When a neutral N interstitial (N<sub>i</sub>) in chalcopyrite BeSiN<sub>2</sub> (32-atom cell) is calculated with HSE06@PBE, the theoretical largest spacing between adjacent energy levels near the Fermi level is 2.545 eV, the theoretical highest occupied to lowest unoccupied eigenvalue gap is 2.545 eV, the total spin moment m<sub>s</sub> of the cell is 1 Bohr magnetons and the largest single-site spin moment (m<sub>max</sub>) is 0.258 Bohr magnetons.
When Ge<sub>2</sub>TiSnO<sub>6</sub> (space group R3m) is calculated with GGA-PBE, the theoretical largest spacing between adjacent energy levels near the Fermi level is 1.416 eV and the theoretical highest occupied to lowest unoccupied eigenvalue gap is 1.416 eV.
Experiment gives undoped TlCl (cubic, Pm-3m) a band gap of 3.2 eV. When a Pb-for-Tl substitution (Pb<sub>Tl</sub>) in TlCl (space group Cmcm) (under -0.5% of biaxial strain in the (100) plane, 25% Pb) is calculated with r²SCAN, the theoretical largest spacing between adjacent energy levels near the Fermi level is 1.567 eV and the theoretical highest occupied to lowest unoccupied eigenvalue gap is 0.000 eV.
We ran PBE0@PBE on a neutral Ga-on-Al antisite in GaAlN2 (space group P3m1) (under -2% of biaxial strain in the (0001) plane, 36-atom cell) and found that its theoretical largest spacing between adjacent energy levels near the Fermi level is 4.917 eV and its theoretical highest occupied to lowest unoccupied eigenvalue gap is 4.917 eV.
We ran r²SCAN on SnSi<sub>11</sub> (space group Cm) and found that its theoretical largest spacing between adjacent energy levels near the Fermi level is 0.255 eV and its theoretical highest occupied to lowest unoccupied eigenvalue gap is 0.255 eV.
We ran vdW-DF-cx on Te substituting for As (next to 1 Al and 3 Ga) in GaAl2As3 (space group P3m1) (1 in 12) and found that its theoretical largest spacing between adjacent energy levels near the Fermi level is 1.006 eV and its theoretical highest occupied to lowest unoccupied eigenvalue gap is 0.000 eV.
When GaAl3B2N6 (space group Cm) is calculated with HSE06@PBE, the theoretical largest spacing between adjacent energy levels near the Fermi level is 4.405 eV and the theoretical highest occupied to lowest unoccupied eigenvalue gap is 4.405 eV.
We ran HSE06@PBE on a Si-for-B substitution (Si<sub>B</sub>) in a sheet of BN (1 in 16) and found that its theoretical largest spacing between adjacent energy levels near the Fermi level is 2.720 eV, its theoretical highest occupied to lowest unoccupied eigenvalue gap is 2.720 eV, its total spin moment m<sub>s</sub> of the cell is 1 Bohr magnetons and its largest single-site spin moment (m<sub>max</sub>) is 0.247 Bohr magnetons.
When a neutral vacant Se site (Va<sub>Se</sub>) in ordered RbLiSe<sub>0.5</sub>S<sub>0.5</sub> (space group P2<sub>1</sub>/m) (24-atom cell) is calculated with r²SCAN, the theoretical largest spacing between adjacent energy levels near the Fermi level is 2.179 eV and the theoretical highest occupied to lowest unoccupied eigenvalue gap is 1.115 eV.
When a neutral vacant Se site (Va<sub>Se</sub>) (site 1 of 3) in ordered In<sub>0.75</sub>Ga<sub>0.25</sub>Se<sub>0.75</sub>S<sub>0.25</sub> (space group P3m1) (32-atom cell) is calculated with DFT-LDA, the theoretical largest spacing between adjacent energy levels near the Fermi level is 0.388 eV and the theoretical highest occupied to lowest unoccupied eigenvalue gap is 0.388 eV.
When a C-for-N substitution (C<sub>N</sub>) (site 4 of 7) in Y<sub>3</sub>Sc<sub>4</sub>N<sub>7</sub> (space group R3m) (4.76% C) is calculated with r²SCAN, the theoretical largest spacing between adjacent energy levels near the Fermi level is 0.371 eV and the theoretical highest occupied to lowest unoccupied eigenvalue gap is 0.000 eV.
We ran optB86b-vdW on ordered W<sub>0.5</sub>Mo<sub>0.5</sub>SeTe (space group P3m1) and found that its theoretical largest spacing between adjacent energy levels near the Fermi level is 0.431 eV and its theoretical highest occupied to lowest unoccupied eigenvalue gap is 0.431 eV.
When a neutral vacant O site (Va<sub>O</sub>) (next to 1 Ge and 2 Sn) in ordered Sn<sub>0.5</sub>Ge<sub>0.5</sub>O<sub>2</sub> (space group Cmmm) (24-atom cell) is calculated with HSE, the theoretical largest spacing between adjacent energy levels near the Fermi level is 2.413 eV and the theoretical highest occupied to lowest unoccupied eigenvalue gap is 2.413 eV.
When ordered In<sub>0.25</sub>Ga<sub>0.75</sub>P (space group R3m) is calculated with GGA-PBE, the theoretical largest spacing between adjacent energy levels near the Fermi level is 0.872 eV and the theoretical highest occupied to lowest unoccupied eigenvalue gap is 0.872 eV.
When ordered Hf<sub>0.5</sub>Zr<sub>0.5</sub>O<sub>2</sub> (space group P-4m2) is calculated with HSE06@PBE, the theoretical largest spacing between adjacent energy levels near the Fermi level is 6.293 eV and the theoretical highest occupied to lowest unoccupied eigenvalue gap is 6.293 eV.
When cubic antiperovskite Na<sub>3</sub>OCl is calculated with PBEsol0, the theoretical largest spacing between adjacent energy levels near the Fermi level is 4.223 eV and the theoretical highest occupied to lowest unoccupied eigenvalue gap is 4.223 eV.
Experiment gives Mg0.5Zn0.5O (alloy) a band gap of 4.5 eV (film, metastable solid solution). When a Cl-for-O substitution (Cl<sub>O</sub>) (next to 3 Mg and 2 Zn) in ordered Mg<sub>0.5</sub>Zn<sub>0.5</sub>O (space group P-6m2) (1 in 16) is calculated with GGA-PBEsol, the theoretical largest spacing between adjacent energy levels near the Fermi level is 1.086 eV and the theoretical highest occupied to lowest unoccupied eigenvalue gap is 0.000 eV.
We ran HSE03 on rhombohedral InBiC3N6 (space group R3c, rhombohedral) and found that its theoretical largest spacing between adjacent energy levels near the Fermi level is 3.423 eV and its theoretical highest occupied to lowest unoccupied eigenvalue gap is 3.423 eV.
When a neutral vacant S site (Va<sub>S</sub>) (site 1 of 2) in a sheet of W<sub>4</sub>S<sub>3</sub>O<sub>5</sub> (36-atom cell) is calculated with GGA-PBE, the theoretical largest spacing between adjacent energy levels near the Fermi level is 0.857 eV and the theoretical highest occupied to lowest unoccupied eigenvalue gap is 0.857 eV.
Experimentally, undoped BP (zinc blende, F-43m) has a band gap of 2.0 eV. When a neutral vacant B site (Va<sub>B</sub>) in zincblende BP (54-atom cell) is calculated with PW91, the theoretical largest spacing between adjacent energy levels near the Fermi level is 0.590 eV and the theoretical highest occupied to lowest unoccupied eigenvalue gap is 0.000 eV.
We ran HSE06@PBE on malayaite (CaSnSiO<sub>5</sub>) and found that its theoretical largest spacing between adjacent energy levels near the Fermi level is 4.947 eV and its theoretical highest occupied to lowest unoccupied eigenvalue gap is 4.947 eV.
Experimentally, undoped GaAs (sphalerite, F-43m) has a band gap of 1.43 eV (at Γ). We ran GGA-PBEsol on a Se-for-As substitution (Se<sub>As</sub>) in zincblende GaAs (space group F-43m) (1 in 16) and found that its theoretical largest spacing between adjacent energy levels near the Fermi level is 0.260 eV and its theoretical highest occupied to lowest unoccupied eigenvalue gap is 0.000 eV.
In the lab, NaYS2 (R-3m) shows a band gap of 4.01 eV (doped, band edge in photoluminescence excitation). When NaYS<sub>2</sub> (space group R-3m) is calculated with HSE, the theoretical largest spacing between adjacent energy levels near the Fermi level is 3.272 eV and the theoretical highest occupied to lowest unoccupied eigenvalue gap is 3.272 eV.
When a Cu-for-Zn substitution (Cu<sub>Zn</sub>) (site 2 of 4) in CdZn<sub>2</sub>S<sub>3</sub> (space group P3m1) (1 in 12) is calculated with GGA-PBE (remark: doubtful: the moment doesn't fit the electron count, so bands are partly filled on this k-mesh), the theoretical largest spacing between adjacent energy levels near the Fermi level is 1.178 eV and the theoretical highest occupied to lowest unoccupied eigenvalue gap is 0.000 eV.
Measurements on unstrained AlN (2H, P63mc) find a band gap of 6.2 eV (direct). We ran GGA-PBE on w-AlN (under +2.4% of biaxial strain in the (0001) plane) and found that its theoretical largest spacing between adjacent energy levels near the Fermi level is 3.698 eV and its theoretical highest occupied to lowest unoccupied eigenvalue gap is 3.698 eV.
We ran HSE06@PBE on antiperovskite Li<sub>3</sub>OCl and found that its theoretical largest spacing between adjacent energy levels near the Fermi level is 6.494 eV and its theoretical highest occupied to lowest unoccupied eigenvalue gap is 6.494 eV.
When TaVO5 (space group Pmm2) is calculated with DFT-LDA, the theoretical largest spacing between adjacent energy levels near the Fermi level is 0.854 eV and the theoretical highest occupied to lowest unoccupied eigenvalue gap is 0.854 eV.
We ran GGA-PBEsol on ScInO3 (space group R3c) and found that its theoretical largest spacing between adjacent energy levels near the Fermi level is 2.846 eV and its theoretical highest occupied to lowest unoccupied eigenvalue gap is 2.846 eV.
When a neutral vacant S site (Va<sub>S</sub>) (next to 1 Cd and 3 Hg) in ordered Cd<sub>0.5</sub>Hg<sub>0.5</sub>S (space group Cm) (under -2.4% of biaxial strain in the (10-10) plane, 32-atom cell) is calculated with rev-vdW-DF2, the theoretical largest spacing between adjacent energy levels near the Fermi level is 1.204 eV and the theoretical highest occupied to lowest unoccupied eigenvalue gap is 1.204 eV.
We ran GGA-PBEsol on MgY<sub>2</sub>Se<sub>4</sub> spinel and found that its theoretical largest spacing between adjacent energy levels near the Fermi level is 1.241 eV and its theoretical highest occupied to lowest unoccupied eigenvalue gap is 1.241 eV.
When ordered Hf<sub>0.75</sub>Zr<sub>0.25</sub>O<sub>2</sub> (space group Pmm2) is calculated with HSE06@PBE, the theoretical largest spacing between adjacent energy levels near the Fermi level is 6.409 eV and the theoretical highest occupied to lowest unoccupied eigenvalue gap is 6.409 eV.
When Zn<sub>3</sub>Al<sub>2</sub>S<sub>6</sub> (space group R3) is calculated with PBE0@PBE, the theoretical largest spacing between adjacent energy levels near the Fermi level is 4.466 eV and the theoretical highest occupied to lowest unoccupied eigenvalue gap is 4.466 eV.